Benchmark for NbPt2 (Immm)

Volume: calculated: WC 15.64 Å³/atom; PET-OMAD-S (machine-learned potential) 15.54 Å³/atom; SOGGA11 15.72 Å³/atom; BEEF-vdW 16.27 Å³/atom; MS-PBEl 15.54 Å³/atom; HSEsol 15.32 Å³/atom; vdW-DF2 17.5 Å³/atom; DFT (PBE) 16.1 Å³/atom; r2SCAN meta-GGA 15.82 Å³/atom; HSE06 hybrid DFT 15.63 Å³/atom; rVV10 16.62 Å³/atom; DFT (PBEsol) 15.54 Å³/atom; DFT-LDA 15.18 Å³/atom; rev-vdW-DF2 15.96 Å³/atom | lab: 15.60 Å³/atom (diffraction)